First-principles data

r2SCAN meta-GGA gives tetragonal V5Si3 a volume of 12.8 Å³/atom. Measurements on V5Si3 (I4/mcm) find a volume of 13.21 Å³/atom (diffraction).